First-principles data

Formula, Symmetry, System, Method, Remark, Result, observed
Ba₂Al₃GaSe₈, Pm, -, r²SCAN, -, formation enthalpy -1.47 eV/atom, -
Cs₂AgIrCl₆, P3̄m1, -, mBJ, -, computed minimum vertical band gap 2.662 eV, -
Ga2BAs3, Imm2, -, HSE06, -, formation enthalpy -0.24 eV/atom, -
MgYCu₂, P6₃/mmc, -, PBEsol, without LO-TO splitting, highest optical phonon frequency at Γ 271 cm^-1, -
Ba₂RuInO₆, Fm3̄m, +1% equibiaxial strain in (111), r²SCAN+D3(BJ)-ATM, not the ground state, volume 14.0 Å^3/atom, unstrained Ba2RuInO6 (P-3m1): volume = 14.34 Å³/atom (diffraction)
MgZnRh₂N₂, P4/mmm, -, PBEsol, -, bulk elastic modulus 173 GPa, -
SrMgAg₂In₂, P3̄m1, +1.5% [11̄00]/[0001] shear strain, PET-MAD-S 1.6 (machine-learned potential), -, E_strained − E_unstrained 0.237 meV atom⁻¹; shear stress 0.194 GPa, -
Rb₂ZnCl₄, I4/mmm, -, LDA, -, elastic Debye temperature θD 201.3 K, -
Cs2AuCdI, P4/nmm, -, PBEsol, -, density of states N(E) averaged over approximately EF ± 0.2 eV 0.287 states/eV per atom, -
TeS₂, R3̄m, -1% equibiaxial strain in (0001), HSE06+D3, -, out-of-plane strain normal to (0001) 0.628 %, -
K₄CdAsP, R3m, -, PBEsol, -, orientationally averaged effective hole mass (harmonic average) 2.003 mₑ; polycrystalline shear modulus in the Voigt-Reuss-Hill approximation 8.25 GPa; Young's modulus (Voigt–Reuss–Hill average) 21.27 GPa; maximum zone-centre phonon frequency ω_max of the modelled cell 334.1 cm^-1; K₄CdAs₂–K₄CdP₂ mixing energy (R3̄m endmembers as reference) 0.942 meV atom⁻¹; ν_VRH 0.289, -
BaB₂SnO₆, R3̄, -0.5% equibiaxial strain in (0001), HISS+SOC, -, computed minimum vertical band gap 7.103 eV, -
La3AuS6, P-1, -1.2% biaxial strain in the (001) plane, HSE06, -, largest S–ligand distance in the first coordination shell 2.887 Å; out-of-plane strain normal to (001) 1.543 %, -
Mg3Ca, Pm-3m, -, r²SCAN, -, volume 26.9 Å^3/atom, -
Ca₃Tl₃SeS₂Cl₃, Cm, +2% strain applied along the [100] axis, r²SCAN+rVV10, -, unit-cell parameter a 7.201 Å; lattice parameter b 12.17 Å; unit-cell edge length c 8.114 Å; crystallographic density Dx 4.808 g/cc; avg. NN distance rNN 2.847 Å; shortest Se–X distance (X in the first shell) 2.911 Å, -
AgC₂Se₂O₆F₆, P1̄, -, rVV10, -, computed VBM–CBM gap 0.00 eV, -
SrSnSSe, Pmm2, -, PET-OMAD-S (machine-learned potential), -, polycrystalline shear modulus in the Voigt-Reuss-Hill approximation 17.39 GPa; Young's modulus (Voigt–Reuss–Hill average) 46.18 GPa; ν_VRH 0.328; longitudinal acoustic velocity (polycrystalline average) 3.746 km s⁻¹; transverse wave speed cT in a polycrystalline solid 1.897 km s⁻¹; elastic Debye temperature θD 210.4 K, -
CdHg₃O₄, Pm, "(010)-plane biaxial strain: +2%, cell clamped out of plane", HSE06+D3(BJ), without LO-TO splitting, highest optical phonon frequency at Γ 612 cm^-1, -
TiNbNi2Zn2, P-3m1, -1% uniaxial strain along [1-100], optB88-vdW, -, density of states N(E) averaged over approximately EF ± 0.2 eV 0.459 states/eV per atom, -
Mo₂Ru₂CoIrSi₆, Fmm2, -, r²SCAN, -, crystallographic density Dx 7.441 g/cc; avg. NN distance rNN 2.385 Å; unit-cell parameter a 7.946 Å; lattice parameter b 8.036 Å; unit-cell edge length c 11.38 Å; average distance from Co to its 8 nearest neighbors 2.361 Å, -
SrYAl₄, I4̄m2, -, optB88-vdW, -, volume 24.9 Å^3/atom, -
Ru₂GeAl, P4/mmm, -, HSE06, -, volume 13.2 Å^3/atom, -
CoGaSn, F4̄3m, -, N12, -, volume 16.6 Å^3/atom, -
chalcopyrite Ga₂AsP, -, -, r²SCAN, -, crystallographic density Dx 4.749 g/cc; avg. NN distance rNN 2.387 Å; unit-cell parameter a 5.558 Å; unit-cell edge length c 11.11 Å; average distance from P to its 4 nearest neighbors 2.368 Å, -